Calculated properties

According to hybrid DFT (HSE06), an ultrathin sheet of S4 Sn1 W1 in Pmmn, no. 59 (4 layers) has a density of states within about 0.2 eV of the Fermi level of 0.183 states/eV per atom. According to DFT (PBEsol), the (001) surface of Ba4GeBr4 in C2/m (10.0 Å film) has an electron affinity of 2.7 eV. At the hybrid DFT (HSE06) level, Li2B2Se3S in C2 shows a calculated band gap of 2.9 eV. At the hybrid DFT (HSE06) level, Pb substituting for Al in elpasolite Rb2NaAlF6 in Fm-3m (1 in 4) (remark: doubtful: it includes the strain energy of another functional's geometry) shows a substitution energy of 8.1 eV. According to hybrid DFT (HSE06), Ag3AuSe2 in I4132 has a calculated widest gap near the Fermi level of 0.908 eV and a calculated gap between filled and empty levels of 0.908 eV. In the lab, it shows a band gap of 0.9 eV (powder, diffuse reflectance). At the DFT (r2SCAN) level, a neutral O vacancy (site 1 of 2) in Bi2 Ni1 O6 in Pnnm, no. 58 (36-atom cell, from the pure elements) shows a defect formation energy of 1.1 eV. According to DFT (r2SCAN), Zn substituting for Pd (next to 2 Co and 10 Pd) in CoPd7 in Fm-3m (1 in 28) has a density of states within about 0.4 eV of the Fermi level of 0.902 states/eV per atom, a spin polarisation near the Fermi level of -39.80 %, a net spin moment of the cell of 18.26 μB and a largest spin moment on one atom of 2.402 μB. According to MACE-MPA-0 (machine-learned potential), Zr replacing Bi in Ba2 Bi1 O6 Ta1 in R-3, no. 148 (1 in 4) has a substitution energy of -5.4 eV. At the r²SCAN+SOC level, the Mo4 Nb2 W3 (10-10) surface in P-3m1, no. 164 (7.7 Å film) shows a calculated band gap of 0.0 eV. According to DFT (r2SCAN), Cu substituting for Fe (next to 4 Fe, 4 Ni and 4 Pt) in Fe3CoPt2Ni2 in Pmmm (1 in 12) has a density of states within about 0.4 eV of the Fermi level of 0.554 states/eV per atom, a spin polarisation near the Fermi level of -54.55 %, a net spin moment of the cell of 50.42 μB and a largest spin moment on one atom of 3.241 μB. At the BEEF-vdW level, hexagonal tantalum diboride shows a density of states within about 0.4 eV of the Fermi level of 0.337 states/eV per atom. According to DFT-LDA, C4 Sc2 Zr3 in C2/m, no. 12 has a density of states within about 0.4 eV of the Fermi level of 0.404 states/eV per atom. At the HISS level, Li replacing Zn in a sheet of zinc molybdenum oxide (1 in 6) (remark: doubtful) shows a net spin moment of the cell of 1 μB. At the DFT (PBEsol) level, Zr2Ni2Au in P4/mbm shows a density of states within about 0.2 eV of the Fermi level of 0.637 states/eV per atom, a shear modulus (Hill average) of 70.78 GPa, a Young's modulus (Hill average) of 186.1 GPa, an elastic constant C11 of 265.9 GPa, an elastic constant C12 of 114.6 GPa and an elastic constant C13 of 128.2 GPa. At the DFT (r2SCAN) level, the (11-20) surface of LaAu2ZnGa2 in P-3m1 (8.7 Å film) shows a mean distance to the nearest neighbour of 2.694 Å, a distance between the film's outermost nuclei of 6.995 Å and a shortest distance between two atoms of 2.542 Å. At the DFT (r2SCAN) level, Ga1 Ir5 Mo1 Rh1 in Pmmm, no. 47 shows a density of 17.95 g/cm³, a mean distance to the nearest neighbour of 2.698 Å, a lattice constant a of 3.834 Å, a lattice constant b of 5.443 Å, a lattice constant c of 5.451 Å and a mean distance from Rh to its 12 nearest neighbours of 2.717 Å.